DFT results

compound & space group & case & measured & functional & remark & result \\
\hline
cubic barium chloride & Fm$\bar{3}$m & P = 2 GPa & - & DFT (PBEsol) & - & harmonic mean of the directional hole effective masses 1.054 m_e \\
AlBN$_2$ & R3m & - & - & GLLB-SC & doubtful & harmonic mean of the directional hole effective masses 0.913 m_e \\
zincblende silicon carbide & - & - & hole mass = 0.45 m_e (3C), shear modulus = 192 GPa (zinc blende (3C, beta), quoted earlier experiment), Young's modulus = 440 GPa (polycrystal, CVD, over 99.99% dense), C11 = 390 GPa (cubic), C12 = 142 GPa (β, single crystal, 298 K) & DFT (PBEsol) & - & harmonic mean of the directional hole effective masses 0.492 m_e; polycrystalline shear modulus in the Voigt-Reuss-Hill approximation 187.2 GPa; Young's modulus E in the Hill approximation 438.4 GPa; elastic modulus C$_{11}$ 390.3 GPa; elastic modulus C$_{12}$ 137.8 GPa \\
cubic boron arsenide & - & - & shear modulus = 128 GPa (zinc blende, single crystal, from measured elastic constants), Young's modulus = 388 GPa (cubic, single crystal), C11 = 291 GPa (single crystal, 295 K, picosecond interferometry), C12 = 76 GPa (single crystal, 295 K, picosecond interferometry), C44 = 173 GPa (single crystal, 295 K, picosecond interferometry) & DFT (PBEsol) & - & harmonic mean of the directional hole effective masses 0.228 m_e; polycrystalline shear modulus in the Voigt-Reuss-Hill approximation 127.8 GPa; Young's modulus E in the Hill approximation 294.3 GPa; elastic modulus C$_{11}$ 276.6 GPa; elastic modulus C$_{12}$ 72.89 GPa; elastic modulus C$_{44}$ 148.7 GPa \\
ScTaO4 & I-4m2 & on the lattice of YTaO4 & - & DFT (PBEsol) & - & harmonic mean of the directional hole effective masses 4.343 m_e \\
rocksalt potassium chloride & Fm$\bar{3}$m & P = 2 GPa & - & DFT-LDA & - & harmonic mean of the directional hole effective masses 1.242 m_e \\
ScInN2 & P4/nmm & - & - & SCAN & - & harmonic mean of the directional hole effective masses 0.502 m_e \\
antifluorite rubidium sulfide & Fm$\bar{3}$m & biaxially strained by -0.8% in the (001) plane & - & MS2 & doubtful & harmonic mean of the directional hole effective masses 2.949 m_e \\
delafossite CuRhO2 & R-3m & - & - & DFT (PBE) & doubtful & harmonic mean of the directional hole effective masses 2.264 m_e \\
rocksalt sodium chloride & Fm$\bar{3}$m & - & - & DFT (PBE) & - & harmonic mean of the directional hole effective masses 1.352 m_e \\
CsK$_2$P & Fm$\bar{3}$m & - & - & DFT (r2SCAN) & doubtful & harmonic mean of the directional hole effective masses 0.960 m_e \\
cubic boron phosphide & - & biaxially strained by +1.5% in the (110) plane & - & DFT (PBE) & - & harmonic mean of the directional hole effective masses 0.286 m_e; strain energy E$_s$ 6.278 meV per atom; mean in-plane stress (negative in compression) 6.089 GPa \\
SnSiO4 & I-4 & - & - & DFT (r2SCAN) & doubtful & harmonic mean of the directional hole effective masses 4.651 m_e \\
2H-SnS2 & P-3m1 & +2% biaxial strain in the (0001) plane, other dimensions held & - & PBE+D3 & - & harmonic mean of the directional hole effective masses 0.399 m_e; strain energy E$_s$ 8.439 meV per atom; mean in-plane stress (negative in compression) 2.771 GPa \\
BAlPSb & P3m1 & - & - & DFT (PBEsol) & - & harmonic mean of the directional hole effective masses 0.275 m_e; polycrystalline shear modulus in the Voigt-Reuss-Hill approximation 58.02 GPa; Young's modulus E in the Hill approximation 143.6 GPa; elastic modulus C$_{11}$ 180.9 GPa; elastic modulus C$_{12}$ 49.57 GPa \\
LiSbTe$_2$ & R$\bar{3}$m & - & - & DFT-LDA & - & harmonic mean of the directional hole effective masses 0.491 m_e; polycrystalline shear modulus in the Voigt-Reuss-Hill approximation 23.62 GPa; Young's modulus E in the Hill approximation 58.85 GPa; elastic modulus C$_{11}$ 76.74 GPa; elastic modulus C$_{12}$ 21.40 GPa \\